Simulation summary

## Bi1 La2 O6 Ti1 (R3, rhombohedral)
DFT (PBEsol) results
enthalpy of formation: -2.8 eV/atom

## ordered AlP0.5As0.5 (R3m, rhombohedral), (0001) biaxial strain, ε = +3%
DFT (PBEsol) results
lowest zone-center optical phonon frequency (negative if imaginary): 87.87 1/cm
average high-frequency dielectric constant: 9.132

## ordered Na0.75Rb0.25F (Pm-3m, cubic)
MS2 results
remark: doubtful: it includes the strain energy of another functional's geometry
relative energy vs. Cmmm ordering: 71.26 meV per atom

## bismuth monotelluride (Fm-3m, cubic), +1.5% biaxial strain in (110), no Poisson relaxation
PET-OMAD-S (machine-learned potential) results
lowest zone-center optical phonon frequency (negative if imaginary): 95.09 1/cm

## C1 Ge7 Ti8 (F-43m, cubic)
DFT (PBEsol) results
average volume per atom: 21 Å^3/atom

## ZrCl4 (P2/c)
HSE06@PBE results
theoretical band gap E_g: 5.2 eV

## ordered Al0.2Sc0.4In0.4N (R3m, rhombohedral)
PET-OMAD-S+D3(BJ) (machine-learned potential) results
G_VRH: 118.3 GPa
modulus of elasticity (Hill average): 299.4 GPa
C11: 387.0 GPa
C12: 136.3 GPa
C13: 115.3 GPa
C33: 409.1 GPa

## C2 Ta1 Ti1 (P4/mmm, tetragonal)
DFT (PBE) results
mean density of states in a window of roughly ±0.2 eV centred on E_F: 0.301 states/eV per atom
average band velocity magnitude at E_F: 6.729 10⁵ m/s
G_VRH: 217.3 GPa
modulus of elasticity (Hill average): 521.9 GPa
C11: 568.2 GPa
C12: 187.7 GPa

## ordered Cs0.5Li0.5TaO3 (P4/mmm, tetragonal)
DFT (PBEsol) results
average volume per atom: 13 Å^3/atom

## Ga4NPAs2 (Pmm2)
PBE+D3(BJ) results
enthalpy of formation: 0.3 eV/atom

## Ge1 Mo1 Si1 (P21/m, monoclinic), +3% uniaxial deformation along [100]
DFT (PBEsol) results
mean density of states in a window of roughly ±0.4 eV centred on E_F: 0.155 states/eV per atom

## scandium orthoaluminate (I4/mcm, tetragonal)
DFT (PBE) results
average volume per atom: 10 Å^3/atom
expt.: ScAlO3 (Pnma): volume = 9.30 Å³/atom (293 K, diffraction)

## ScLuAl2O6 (I-42m)
DFT (PBE) results
theoretical band gap E_g: 3.1 eV

## Cl6 Ga1 Li1 Pd1 (P-31c, trigonal)
PET-MAD-S 1.6 (machine-learned potential) results
enthalpy of formation: -1.1 eV/atom

## Cs2TaNbO6 (P4/mmm)
DFT (PBEsol) results
remark: without LO-TO splitting
top zone-centre optical mode: 667 1/cm

## ordered Sn0.25Ge0.25Si0.5O2 (Imm2, orthorhombic), +1.5% uniaxial deformation along [010]
DFT (r2SCAN) results
theoretical band gap E_g: 3.4 eV

## ordered Cd0.25Zn0.75S0.75Se0.25 (P3m1, trigonal), +4.5% biaxial strain in (0001), no Poisson relaxation
vdW-DF results
ΔE vs. the undeformed cell: 32.65 meV per atom
⟨σ_∥⟩ (tension positive): 4.290 GPa

## ordered Ge0.2Si0.8C (I-4m2, tetragonal), with the lattice vectors of PbSi4C5
AM05 results
theoretical band gap E_g: 1.3 eV

## Bi1 Cs2 F6 Rb1 (Fm-3m, cubic)
AM05 results
theoretical E_g^dir: 4.920 eV

## Bi1 Rb1 Tl2 (Fm-3m, cubic), (001) biaxial strain, ε = -0.8%
CHGNet 0.3.0 (machine-learned potential) results
ΔE vs. the undeformed cell: 0.039 meV per atom
⟨σ_∥⟩ (tension positive): -0.012 GPa

## In1 Ni2 O6 Sb1 (R3, rhombohedral)
DFT (r2SCAN) results
net magnetization: 0.0 Bohr magnetons per atom

## Sc1 Zr3 (Pm-3m, cubic), [110], [001] shear strain component = +2.25%
vdW-DF-cx results
total DOS at the Fermi energy: 1.610 states/eV per atom

## Mo1 Ta1 Te4 (P-6m2, hexagonal), (0001) biaxial strain, ε = -2.4%
DFT (PBE) results
theoretical band gap E_g: 0.0 eV

## HfZrGe2O8 (I-4)
HSE06@PBE results
theoretical band gap E_g: 5.9 eV

## In2PAs (Pmn21), +1% uniaxial strain along [100], other dimensions held
SevenNet-0+D3(BJ) (machine-learned potential) results
ΔE vs. the undeformed cell: 0.748 meV per atom
axial stress under uniaxial loading (tensile positive): 0.909 GPa

## Nb1 Si4 Ti1 Zr2 (Pmmm, orthorhombic)
PET-MAD-S 1.6 (machine-learned potential) results
lowest zone-center optical phonon frequency (negative if imaginary): -115.7 1/cm

## Hf2 In2 O7 (C2/m, monoclinic), [010], [100] shear strain component = +2.25%
DFT (PBE) results
electron band mass: 0.47 m_e

## ordered Sn0.6Si0.4 (Cm, monoclinic), (001) biaxial strain, ε = -2%
SevenNet-0 (machine-learned potential) results
average volume per atom: 29 Å^3/atom

## C2 Si1 Ta1 (P3m1, trigonal)
DFT (PBE) results
calculated density: 7.825 g/cm³
mean nearest-neighbour distance: 1.974 angstrom
lattice constant a: 3.224 angstrom
lattice constant c: 16.48 angstrom
average nearest-neighbor distance at the 4-coordinate Ta site: 2.074 angstrom

## Al2 F9 Ga1 (P4/mmm, tetragonal), -1% uniaxial deformation along [110]
DFT (PBEsol) results
lattice constant a: 3.702 angstrom
lattice constant c: 11.07 angstrom
calculated density: 3.226 g/cm³
mean nearest-neighbour distance: 1.832 angstrom
shortest bond length from Ga to its first coordination sphere: 1.851 angstrom
longest Ga bond length in the first coordination shell: 1.925 angstrom

## Gd1 Ir3 (Pm-3m, cubic)
DFT (r2SCAN) results
net magnetization: 1.7 Bohr magnetons per atom

## ordered YTa0.5Nb0.5O4 (P2, monoclinic), under 12 GPa pressure
DFT-LDA results
remark: doubtful: the k-points may have missed a band edge, or a crossing of bands
electron band mass: 2.90 m_e